First-principles data

| Crystal | Symmetry | Theory | Remark | Result | lab value |
|---|---|---|---|---|---|
| Zr3TaFe8 | R3m | r²SCAN | - | largest local moment 2.49 μ_B; μ0M 0.98 T; absolute spin polarisation at the Fermi level 9 %; E(lowest non-FM order) − E(FM) 91 meV per magnetic atom | - |
| ZnNi₉O₁₀ | P-1 | r²SCAN+U | - | largest local moment 1.67 μ_B; μ0M 0.13 T; E(lowest non-FM order) − E(FM) -96 meV per magnetic atom | - |
| Na₂Ti₂Sb₂O | I4/mmm | r²SCAN | - | largest local moment 0.53 μ_B; μ0M 0.00 T; absolute spin polarisation at the Fermi level 0.00 %; E(lowest non-FM order) − E(FM) -24 meV per magnetic atom | - |
| CaV₄O₈ | Cm | r²SCAN+U | - | largest local moment 1.44 μ_B; μ0M 0.00 T; E(lowest non-FM order) − E(FM) -1 meV per magnetic atom | - |
| Ce2Ni3Ru3B4 | P6/mmm | r²SCAN | - | largest local moment 0.70 μ_B; μ0M 0.14 T; absolute spin polarisation at the Fermi level 35 %; E(lowest non-FM order) − E(FM) 8 meV per magnetic atom | - |
| TiSn15Te16 | Im-3m | r²SCAN+rVV10 | the magnetic order is undecided | largest local moment 1.64 μ_B; μ0M 0.02 T; absolute spin polarisation at the Fermi level 42 %; E(lowest non-FM order) − E(FM) 0.0 meV per magnetic atom | - |
| Fe₃In | Pm-3m | r²SCAN | - | largest local moment 2.77 μ_B; μ0M 1.62 T; absolute spin polarisation at the Fermi level 37 %; E(lowest non-FM order) − E(FM) 129 meV per magnetic atom | - |
| SmMn₆Sn₆ | P6/mmm | r²SCAN | 4f moments left out; the magnetic order is undecided | largest local moment 3.79 μ_B; μ0M 0.95 T; absolute spin polarisation at the Fermi level 25 %; E(lowest non-FM order) − E(FM) 2 meV per magnetic atom | SmMn6Sn6 (Immm): saturation moment per atom = 1 μB (2 K, magnetization isotherms) |